Q: What does HSEsol give for PbSiP2 (space group P3m1) (+1.6% biaxial strain in the (0001) plane)?
A: The theoretical minimum direct energy gap is 1.382 eV.

Task: estimate the PET-OMat-S (machine-learned potential) result for Li4ScNbN4 (space group P2/m).
Answer: lowest zone-centre optic mode frequency (negative when imaginary) -181.5 1/cm

Q: What does PET-OMat-S (machine-learned potential) give for Li3Zn (space group Fm-3m) (on the lattice of Li3Au)?
A: The modulus of rigidity (Hill average) is 8.48 GPa, the Young's modulus (Voigt–Reuss–Hill average) is 23.01 GPa, the second-order elastic constant C11 is 29.80 GPa, the second-order elastic constant C12 is 25.27 GPa, the second-order elastic constant C44 is 18.76 GPa and the Hill-averaged Poisson ratio is 0.357.

Task: estimate the LDA result for h-GaTe (remark: doubtful: it includes the strain energy of another functional's geometry).
Answer: total-energy difference E − E_P63mc 0.31 meV/atom

Task: estimate the vdW-DF-cx result for Hf2ZrSiO8 (space group I-4m2) (+1.5% biaxial strain in the (001) plane).
Answer: electron band mass 0.60 m0

Task: estimate the PET-OMat-S (machine-learned potential) result for TiVMnCu (space group P4mm).
Answer: second-order elastic constant C44 44.02 GPa, Hill-averaged Poisson ratio 0.369, longitudinal wave velocity of the polycrystalline aggregate 5.632 km/s, transverse sound velocity v_t of the polycrystalline aggregate 2.564 km/s and θ_D from elastic constants 364.9 K

Task: estimate the AM05 result for Si8CGe7 (space group C2) (+0.75% biaxial strain in the (001) plane) (remark: doubtful: the gap is so narrow that the bands may be inverted).
Answer: electron band mass 0.28 m0

Experiment gives unstrained FeBr2 (P-3m1) a volume of 25.63 Å³/atom (293 K, diffraction).
Q: What does LDA give for CdI2-type FeBr2 (+1% uniaxial strain along [11-20])?
A: The atomic volume is 22.5 Å3/atom.

Task: estimate the PBEsol result for CuGaPCl (space group I212121) (+1% biaxial strain in the (100) plane).
Answer: first-shell Cu bond distance (max.) 2.202 angstrom and strain perpendicular to the (100) plane -0.805 %

Q: What does Stillinger-Weber (force field) give for Cd5Zn5S2Se8 (space group Cm) (remark: without LO-TO splitting)?
A: The maximum zone-center phonon frequency (no LO-TO splitting) is 419 1/cm.

Task: estimate the PBE result for Mn3WO6 (space group R3).
Answer: magnetization M 0.50 μ_B/atom

Task: estimate the MACE-MPA-0 (machine-learned potential) result for WSiC2 (space group R3m).
Answer: E_form 0.19 eV/atom

Task: estimate the PBE result for Pt4PbBi2Sb (space group Pmm2) (-1.5% biaxial strain in the (001) plane).
Answer: atomic volume 22.7 Å3/atom

Q: What does PET-OMAD-S+D3(BJ) (machine-learned potential) give for WMoS2Te2 (space group P-6m2) (-0.5% uniaxial strain along [0001])?
A: The lowest zone-centre optic mode frequency (negative when imaginary) is 39.00 1/cm.

Measurements on NaI (Fm-3m) find an electronic permittivity of 2.98 (rocksalt, long-wavelength electronic) and a refractive index of 1.76 (at 660 nm).
Q: What does PBEsol give for NaI (space group Fm-3m)?
A: The average high-frequency dielectric constant is 3.479, the long-wavelength refractive index n_∞ averaged over polarisation directions is 1.865 and the n_e − n_o is 0.000.

Q: What does r2SCAN give for Ba2HfPbO6 (space group P4/mmm)?
A: The lowest zone-centre optic mode frequency (negative when imaginary) is 78.85 1/cm.

Q: What does PBE give for GaAl4BN6 (space group P3m1)?
A: The hole conductivity effective mass (directional harmonic mean) is 0.726 m0.

Task: estimate the PBEsol result for chalcopyrite BeSnAs2 (space group I-42d) (+0.5% uniaxial strain along [110]).
Answer: atomic volume 22.0 Å3/atom

Q: What does HSE06 give for Cd2SbPTe6 (space group Cm)?
A: The theoretical band gap is 0.00 eV.

Q: What does SevenNet-l3i5+D3(BJ) (machine-learned potential) give for CuAlF4 (space group Cmmm) (remark: without LO-TO splitting)?
A: The maximum zone-center phonon frequency (no LO-TO splitting) is 625 1/cm.

Task: estimate the r2SCAN result for wurtzite AlSb (space group P63mc) (+0.8% biaxial strain in the (0001) plane).
Answer: strain energy per atom 1.487 meV/atom and mean biaxial stress (tension positive) 1.002 GPa

Task: estimate the optB88-vdW result for PtIrCu2 (space group R3m).
Answer: electronic density of states near the Fermi level (within about 0.2 eV) 0.990 states/eV per atom and average Fermi velocity 3.363 10⁵ m/s

Q: What does PBEsol give for Pb2Hg2S3Se (space group P3m1) (at 3 GPa)?
A: The relative volume change is -6.275 %.

Q: What does PBE give for CoNiZnSn (space group P4mm) (+2.4% biaxial strain in the (001) plane, other dimensions held)?
A: The theoretical band gap is 0.00 eV.